DFT results

- CN (Pnnm): MACE-MPA-0+D3(BJ) (machine-learned potential) cell volume per atom 6.2 Å3/atom
- Mo<sub>2</sub>CrS<sub>2</sub>Se<sub>4</sub> (P3m1, #156), -1% biaxial strain parallel to (0001): DFT (LDA) (remark: not the ground state; doubtful) cell volume per atom 18.3 Å3/atom
- Cd3HgSn4S4 (Cm), +2% uniaxial strain along [001]: DFT-HSE06 cell volume per atom 26.1 Å3/atom
- Co3Ni (Pm-3m): DFT-HSE06 cell volume per atom 11.1 Å3/atom
- TlO (I4/mmm, #139): MACE-MPA-0+D3(BJ) (machine-learned potential) cell volume per atom 20.7 Å3/atom
- Pb<sub>5</sub>C<sub>2</sub>Ge<sub>3</sub> (R3m, #160), P = 4 GPa: DFT-r2SCAN cell volume per atom 24.9 Å3/atom
- Li2MgCdAs2 (P-4m2): DFT (LDA) cell volume per atom 19.1 Å3/atom
- orthorhombic germanium monoselenide, uniaxial strain ε = +1% along [010]: rVV10 cell volume per atom 25.1 Å3/atom; vs experiment: unstrained GeSe (Pnma): volume 22.91 Å³/atom (diffraction)